Calculated properties

crystal; space group; system; experiment; method; remark; result
Ag2ZnSiSe4; I-4, no. 82; -1% uniaxial strain along [100]; -; MACE-MPA-0 (machine-learned potential); -; "energy relative to the unstrained cell 0.249 meV/atom; uniaxial stress, positive in tension -0.317 GPa"
WMoO4; P21/c; -; -; PBEsol; -; energy of formation -1.99 eV/atom
AgInTe2; R3m; -; -; r2SCAN; -; density of states within about 0.2 eV of the Fermi level 0.151 states/eV per atom
WSTe; -; 2D slab, +0.5% biaxial strain in its plane; -; Stillinger-Weber (force field); -; "energy relative to the unstrained cell 0.581 meV/atom; mean in-plane stress, positive in tension 0.568 N/m"
GeSb2Te4; -; 2D slab, +1% biaxial strain in its plane; -; PBE; -; "mean distance to the nearest neighbour 2.992 Å; height between the outermost atoms 11.03 Å; shortest distance from Ge to its first shell of neighbours 2.844 Å; longest distance from Ge to its first shell of neighbours 2.844 Å"
Hg2SSe; R-3m, no. 166; -; -; r2SCAN; -; volume 22.5 Å³/atom
AgCu2Al; R3m; at 4.5 GPa; -; EAM (force field); -; volume 14.0 Å³/atom
ZrNbCN; R3m; +1% biaxial strain in the (0001) plane; -; PBEsol; -; "density of states within about 0.2 eV of the Fermi level 0.338 states/eV per atom; mean Fermi velocity 6.708 10⁵ m/s; energy relative to the unstrained cell 3.688 meV/atom; mean in-plane stress, positive in tension 5.258 GPa"
YHF2; P4/mmm, no. 123; -; -; PBEsol; -; energy of formation -2.84 eV/atom
Ag3Cu3Bi2; Pmm2, no. 25; -1.5% biaxial strain in the (001) plane; -; PET-MAD-S 1.6 (machine-learned potential); -; "energy relative to the unstrained cell 1.804 meV/atom; mean in-plane stress, positive in tension -1.036 GPa"
Na5AuO2S; P4/mmm, no. 123; -1.6% biaxial strain in the (001) plane; -; PBE; -; "lattice constant a 4.518 Å; lattice constant c 8.624 Å; density 3.546 g/cm³; mean distance to the nearest neighbour 2.276 Å; shortest distance from S to its first shell of neighbours 3.016 Å; longest distance from S to its first shell of neighbours 3.195 Å"
CsInP2S6; Imm2, no. 44; -; -; mBJ; -; mean electron mass 1.00 m_e
Y2Ga2AlInN6; P1, no. 1; P1 order with 50% unlike pairs; -; PET-MAD-S 1.6+D3(BJ) (machine-learned potential); -; volume 13.6 Å³/atom
MnP-type PtSi; -; -; -; AM05; -; density of states within about 0.2 eV of the Fermi level 0.223 states/eV per atom
Zn2SeTe; R3m, no. 160; +3% uniaxial strain along [0001]; -; LDA; -; "energy relative to the unstrained cell 6.442 meV/atom; uniaxial stress, positive in tension 2.820 GPa"
Cu6AlGa; Pmm2, no. 25; at 15 GPa; -; PET-OMAD-S (machine-learned potential); -; volume 11.0 Å³/atom
W2Mo2S7Se; P3m1, no. 156; -; -; r2SCAN+D3(BJ); -; "lattice constant a 3.185 Å; lattice constant c 24.89 Å; density 6.555 g/cm³; mean distance to the nearest neighbour 2.414 Å; shortest distance from S to its first shell of neighbours 2.401 Å; longest distance from S to its first shell of neighbours 2.409 Å"
Hf2Ti2C3N; R3m, no. 160; -; -; PET-OMAD-S (machine-learned potential); -; "elastic constant C44 189.4 GPa; Poisson's ratio (Hill average) 0.205; longitudinal speed of sound in a polycrystal 7.029 km/s; transverse speed of sound in a polycrystal 4.283 km/s; elastic Debye temperature 634.8 K"
Sc2Ge2Te5; P-3m1, no. 164; -; -; vdW-DF; -; hole mass (harmonic mean over directions) 0.708 m_e
ZrAu2; I4/mmm, no. 139; -; -; PBE; -; "density of states within about 0.2 eV of the Fermi level 0.544 states/eV per atom; mean Fermi velocity 2.449 10⁵ m/s"
TiSn3S3Se5; Pm, no. 6; -; -; PBE+D3(BJ); -; mean distance from the Ti site to its 6 nearest neighbours 2.538 Å
Mo3Pt; Pm-3m, no. 221; -; -; PW91; -; "density of states within about 0.2 eV of the Fermi level 0.875 states/eV per atom; shear modulus (Hill average) 114.9 GPa; Young's modulus (Hill average) 300.4 GPa; elastic constant C11 345.9 GPa; elastic constant C12 216.9 GPa; elastic constant C44 169.0 GPa"
delta2-MoN; -; +1.2% uniaxial strain along [0001]; -; PBEsol; -; "density of states within about 0.2 eV of the Fermi level 0.468 states/eV per atom; mean Fermi velocity 6.985 10⁵ m/s; energy relative to the unstrained cell 2.748 meV/atom; uniaxial stress, positive in tension 7.636 GPa"
Na3Li2Cl5; C2/m, no. 12; -; -; PBE; doubtful; hole mass (harmonic mean over directions) 1.450 m_e
Ga2AlPAs2; Cm, no. 8; +2% biaxial strain in the (001) plane; -; GFN1-xTB (tight binding); -; volume 23.2 Å³/atom
Sn3SSe5; R3, no. 146; -0.75% biaxial strain in the (0001) plane; unstrained Sn3SSe5 (alloy, P-3m1): optical gap = 1.41 eV (300 K, piezoreflectance); HSE06@PBE; -; theoretical smallest direct gap 1.391 eV
Al2GaAs3; I-4m2, no. 119; -; -; GFN1-xTB (tight binding); -; volume 22.4 Å³/atom
NbWSe4; P-3m1, no. 164; -; -; SCAN; doubtful: it includes the strain energy of another functional's geometry; energy of formation -0.69 eV/atom
TaWMoN3; R3, no. 146; +1.5% biaxial strain in the (0001) plane; -; PET-MAD-S 1.6 (machine-learned potential); -; "energy relative to the unstrained cell 8.190 meV/atom; mean in-plane stress, positive in tension 8.221 GPa"
GeSc2Te4; -; 2D slab; -; PBEsol; -; work function 4.89 eV
Si2CGe; Cm, no. 8; -1.5% biaxial strain in the (001) plane; -; rVV10; -; "density of states within about 0.2 eV of the Fermi level 0.348 states/eV per atom; mean in-plane stress, positive in tension -1.410 GPa"
rock-salt VN; -; -; VN (Fm-3m): bulk modulus = 267.7 GPa (film, from elastic constants measured by line-focus acoustic microscopy); MACE-MPA-0 (machine-learned potential); -; bulk modulus 290 GPa